Calculated properties

With BLYP, we obtain for monoclinic Bi₂O₃ a vL of 2.65 km/s, a transverse sound velocity vt of 1.62 km/s and a characteristic Debye temperature Θ of 194 K. In the lab, Bi2O3 (P21/c) shows a Debye temperature of 316 K (α).

Calculations on Cr₅B₃ (No. 140) with PBE+D3 yield a spin contribution to the Cr magnetic moment of 0.00 μ_B.

With B3LYP, we obtain for hausmannite (Mn₃O₄) a theoretical minimum direct band gap of 3.21 eV.

With optB86b-vdW, we obtain for Zn₂EuP₂ (No. 164) a mean atomic volume of 19.4 Å^3/atom.

With r²SCANh, we obtain for alpha-Zr (P63/mmc) a shear modulus (isotropic average) of 48.6 GPa, a polycrystalline elastic modulus E of 125 GPa, a polycrystalline Poisson's ratio ν of 0.287, a stiffness matrix element C11 of 165 GPa, a stiffness matrix element C12 of 63.2 GPa and a stiffness matrix element C13 of 62.0 GPa. As measured, Zr (P63/mmc) has a shear modulus of 35 GPa (hcp), a Young's modulus of 95 GPa (298 K, commercial purity), a Poisson's ratio of 0.34 (polycrystal, crystal bar), a C11 of 143.4 GPa (hcp, single crystal, 298 K), a C12 of 72.8 GPa (hcp, single crystal, 298 K) and a C13 of 64.8 GPa (α, single crystal, 73 K).

Calculations on epsilon-Cu3Sn (Cmcm) with r²SCAN, corrected for spin-orbit coupling yield an enthalpy of formation of 0.03 eV/atom. Measurements on Cu3Sn (orthorhombic Cu3Ti type, Pmmn) find a formation enthalpy of -32.8 kJ/mol.

With BLYP, we obtain for cubic perovskite ZrBaO₃ a stiffness matrix element C33 of 269 GPa, a stiffness matrix element C44 of 82.6 GPa and a stiffness matrix element C66 of 82.6 GPa.

With revPBE+D3, we obtain for bcc Fe a stiffness matrix element C33 of 310 GPa, a stiffness matrix element C44 of 125 GPa and a stiffness matrix element C66 of 125 GPa. As measured, Fe (Im-3m) has a C44 of 116.5 GPa (bcc, single crystal, 298 K).

With SCAN, we obtain for Ag₂GeS₃ (No. 36) a mean atomic volume of 22.2 Å^3/atom. In the lab, Ag2GeS3 (Cmc21) shows a volume of 22.06 Å³/atom (diffraction).

With BLYP, we obtain for pyrite-type ZnS₂ a mean atomic volume of 19.4 Å^3/atom.

Calculations on rock-salt LiCl with r²SCAN0 yield an incompressibility of 36 GPa. When it is measured, the bulk modulus is 31.53 GPa (rock salt, single crystal, from stiffness constants).

Calculations on alpha-CsCl (Pm-3m) with optB88-vdW yield a stiffness matrix element C33 of 39.1 GPa, a stiffness matrix element C44 of 10.6 GPa and a stiffness matrix element C66 of 10.6 GPa. Measurements on it find a C44 of 8 GPa (single crystal, 293 K, ultrasonic).